According to PBEsol, the Nb-Cd-In compound Nb<sub>6</sub>CdIn (space group Pm-3, No. 200) has a mean atomic volume of 18.0 Å³/atom. At the LDA level, TiSiS<sub>2</sub> (space group Pmm2, No. 25) (uniaxial strain ε = +1% along [100]) shows a total density of states (TDOS) at E<sub>F</sub> of 0.195 states/eV per atom, an average Fermi velocity of 4.293 10⁵ m/s and a uniaxial normal stress (compression negative) of 1.237 GPa. At the optB88-vdW level, barium chromium antimonide (BaCrSb<sub>2</sub>) (space group I4/mmm, No. 139) (at a pressure of 4 GPa) shows a density of states within about 0.2 eV of the Fermi energy of 0.705 states/eV per atom and a maximum site-projected spin moment of 3.107 μ_B. According to PBEsol, the Mn-Fe-Co-Pt compound MnFeCoPt (space group Amm2, No. 38) has a density of states within about 0.2 eV of the Fermi energy of 0.815 states/eV per atom, a spin polarization near E<sub>F</sub> of -54.24 % and a maximum site-projected spin moment of 3.505 μ_B. At the PBE+D3(BJ) level, WSSe (space group R3m) shows a mean atomic volume of 18.5 Å³/atom. At the MACE-MPA-0 (machine-learned potential) level, InPO<sub>4</sub> (indium phosphate) (space group P3<sub>1</sub>21, No. 152) shows a bulk modulus of 23 GPa. When InPO4 (Cmcm) is measured, the bulk modulus is 97 GPa (powder, synchrotron XRD in a diamond anvil cell). According to GW (G₀W₀@PBE), CdTe (cadmium telluride) has a calculated smallest valence-to-conduction band gap at the same k-point of 1.320 eV. Measurements on it find a band gap of 1.56 eV (0 K). At the PBE level, GeSi<sub>5</sub>C<sub>5</sub>Sn (space group R3, No. 146) ((0001) plane strained biaxially by -2%) shows a static k value of 12.6. According to PET-OMAD-S+D3(BJ) (machine-learned potential), beta-cristobalite silica (space group Fd-3m, No. 227) (uniaxial strain ε = +2.4% along [111]) has a lowest zone-centre optic mode frequency (negative when imaginary) of -100.9 cm^-1. At the PBEsol level, niobium selenide (Nb<sub>2</sub>Se<sub>3</sub>) (space group P2<sub>1</sub>/m, No. 11) ((001) plane strained biaxially by -1.5%) shows a density of states within about 0.2 eV of the Fermi energy of 0.507 states/eV per atom. At the r2SCAN level, potassium zinc selenide (K<sub>6</sub>ZnSe<sub>4</sub>) (space group P6<sub>3</sub>mc, No. 186) ((0001) plane strained biaxially by -0.75%) shows a calculated band gap E<sub>g</sub> of 2.16 eV. According to rev-vdW-DF2, As<sub>4</sub>S<sub>4</sub>TeSe (space group Imm2, No. 44) (uniaxial strain ε = -1.5% along [100]) has a strain energy of 1.505 meV atom⁻¹ and a uniaxial normal stress (compression negative) of -1.171 GPa.